First-principles data

Crystal	Symmetry	Method	V/N [Å³ per atom]	measured
thallous fluoride	F-43m	DFT (PBEsol)	26.9	TlF (Pma2): volume = 21.63 Å³/atom (diffraction)
CdZnSe2	R-3m	DFT (PBEsol)	20.2	-
PbPt2S2Te	P-4m2	DFT (PBE)	25.1	-
Ga2SeS	P63mc	PET-MAD-S 1.6+D3(BJ) (machine-learned potential)	22.9	-